{"compound": "Al3 C3 N1 Sc2", "space_group": "P6₃/mmc", "method": "r2SCAN", "calculated E_gap [eV]": 0.23}
{"compound": "Au1 K2", "space_group": "I4/mmm", "method": "r2SCAN", "electrical resistivity of a square nanowire 8 nm wide at 300 K (r2SCAN) [micro-ohm cm]": 72.1}
{"compound": "AlSi3As", "space_group": "Cc", "method": "r²SCAN+rVV10", "calculated E_gap [eV]": 0.76}
{"compound": "Zn2P2Se6", "space_group": "C2/m", "method": "r²SCAN+rVV10, averaged at 300 K", "mean hole effective mass mh* [m₀]": 0.61}
{"compound": "F2 P1 Rb1 Se2", "space_group": "C2/c", "method": "r²SCAN+rVV10", "highest zone-centre vibrational wavenumber excluding the longitudinal-optical (LO) shift [cm⁻¹]": 730}
{"compound": "Ir2 Sn2 Ti2 Zn1", "space_group": "R3m", "method": "r2SCAN", "enthalpy of formation [eV/atom]": -0.60}
{"compound": "H1 Pb1 Zr2", "space_group": "I4/mcm", "method": "PBEsol", "enthalpy of formation [eV/atom]": -0.43}
{"compound": "RuZn3", "space_group": "P63/mmc", "method": "isotropic Eliashberg theory in r²SCAN", "Tc (iso. Eliashberg, r2SCAN) [K]": 0.5}
{"compound": "Mg6 N2 P1 Sb1", "space_group": "P4/mmm", "method": "r2SCAN", "volume per atom [Å³/atom]": 15.3}
{"compound": "Rb2PdAs2", "space_group": "Cmcm", "method": "r²SCAN+rVV10", "remark": "without LO-TO splitting", "highest Γ-point phonon frequency [cm⁻¹]": 289}
{"compound": "Ag2 Br1 Ga1 Te2", "space_group": "I4̄m2", "system": "element: Ag", "method": "r2SCAN", "r2SCAN ω_min over optical modes at Γ and cell-doubling modes [cm⁻¹]": 15}
{"compound": "O2 Ti1", "space_group": "Pmmn", "method": "r²SCAN, of the electrons alone, at long wavelengths", "optical anisotropy Δn": 0.723, "refractive index": 2.332, "lab value": "O2 Ti1 (anatase, I41/amd): refractive index = 2.52 (mean index); O2 Ti1 (phase not stated): size of the birefringence = 0.287 (single crystal)"}
{"compound": "YBiTa2O8", "space_group": "P2", "system": "wavelength: 1064", "method": "crystal optics for second-harmonic generation (r²SCAN+rVV10's bands, shifted to HSE06's gap)", "refractive-index anisotropy at 1064 nm": 0.140, "min. phase-matched λ2ω [nm]": 346}
{"compound": "Ca1 Co2 Ge2", "space_group": "I4/mmm", "method": "r2SCAN", "ρ [g/cm³]": 6.32, "energy above the convex hull of competing phases [meV atom⁻¹]": -54, "E_coh [eV/atom]": 4.26, "density of states at the Fermi level [per eV per atom]": 0.33}
{"compound": "PdSiS", "space_group": "Pca21", "method": "HSE06", "calculated E_gap [eV]": 0.85}
{"compound": "Ac2 O4 Zn1", "space_group": "P4/nmm", "method": "r2SCAN", "ρ [g/cm³]": 8.84, "E_coh [eV/atom]": 5.86}
{"compound": "Ba3Ir4", "space_group": "R-3m", "method": "r2SCAN", "net magnetic moment μ [μB/atom]": 0.47}
{"compound": "Ba1 K4 P2", "space_group": "R3̄m", "method": "r2SCAN", "ρ [g/cm³]": 2.55, "energy above the convex hull of competing phases [meV atom⁻¹]": 80, "E_coh [eV/atom]": 2.25}
{"compound": "As2 Ba1 Co1 Ru1", "space_group": "I4̄m2", "method": "r2SCAN", "ρ [g/cm³]": 7.24, "energy above the convex hull of competing phases [meV atom⁻¹]": 13, "E_coh [eV/atom]": 4.47, "density of states at the Fermi level [per eV per atom]": 0.44}
{"compound": "Li1 Sb1 Te2", "space_group": "R3̄m", "method": "a fit to the RPA's screening (on r²SCAN's bands)", "range-separation parameter of the model dielectric function [Å⁻¹]": 1.15}
{"compound": "As1 Cd1 Sb7", "space_group": "P3m1", "method": "r²SCAN+rVV10", "net magnetic moment μ [μB/atom]": 0.00}
{"compound": "Pb1 S1 Se3 Sr3", "space_group": "Pm3̄m", "method": "a calculation of effective masses (r²SCAN on HSE06's structure, without spin-orbit coupling)", "absolute VBM offset between spin channels [eV]": 0.00, "larger of the average electron and hole effective masses in r2SCAN [m₀]": 0.20}
{"compound": "hexagonal HgO", "method": "optB86b-vdW", "calculated E_gap [eV]": 1.34, "lab value": "HgO (Pnma): band gap = 2.2 eV (at an unstated temperature)"}
{"compound": "Sb2 Se3", "space_group": "P6₃mc", "method": "r²SCAN, of the electrons alone, at long wavelengths", "optical anisotropy Δn": 0.558, "refractive index": 2.938, "lab value": "Sb2 Se3 (Pnma): refractive index = 4.05 (at 1550 nm, crystalline state, ellipsometry)"}
{"compound": "Ba1 Cu2 O2", "space_group": "C2/m", "method": "r2SCAN", "net magnetic moment μ [μB/atom]": 0.00}
{"compound": "Ca1 I3 Rb1", "space_group": "Pnma", "method": "r2SCAN", "ρ [g/cm³]": 3.95, "energy above the convex hull of competing phases [meV atom⁻¹]": -10, "E_coh [eV/atom]": 3.15}
{"compound": "Al2 Fe1 Mn1", "space_group": "P4/mmm", "method": "r2SCAN", "volume per atom [Å³/atom]": 13.4}
{"compound": "As1 B3 Se6", "space_group": "Pa3̄", "system": "gap: HSE06, wavelength: 589, thickness: 500", "method": "r²SCAN with independent particles and HSE06's gap, at long wavelengths", "index of refraction n(λ → ∞) at the independent-particle level": 2.20, "IPA birefringence Δn(0) in the static limit": 0.000}
{"compound": "Li5AuN2", "space_group": "P6/mmm", "method": "r2SCAN", "zero-field quadrupolar resonance frequency ν_NQR for Li-7 [MHz]": 0.298, "⁷Li QCC [MHz]": 0.596}
{"compound": "Sr3Cu2O4Br2", "space_group": "I4/mmm", "method": "vdW-DF-cx", "enthalpy of formation [eV/atom]": -1.99}
{"compound": "C4 Th1", "space_group": "C2/m", "method": "r2SCAN", "highest zone-centre vibrational wavenumber excluding the longitudinal-optical (LO) shift [cm⁻¹]": 1311, "lowest optical phonon frequency [cm⁻¹]": 84, "RMS phonon frequency [cm⁻¹]": 652}
{"compound": "Al1 Ce1 Ni1", "space_group": "P6̄2m", "method": "r2SCAN", "plasma energy ħω_p (r2SCAN) [eV]": 1.92, "electrical resistivity of a square nanowire 8 nm wide at 300 K (r2SCAN) [micro-ohm cm]": 51.2, "phonon contribution to the resistivity at 77 K (Ziman formula, r2SCAN meta-GGA) [micro-ohm cm]": 15.56, "temperature coefficient of the phonon-limited resistivity at 300 K [% per K]": 0.35, "electron transport lifetime τtr at 300 K (Drude model, r2SCAN) [fs]": 17.4, "r2SCAN electrical resistivity anisotropy ratio (max/min)": 3.29}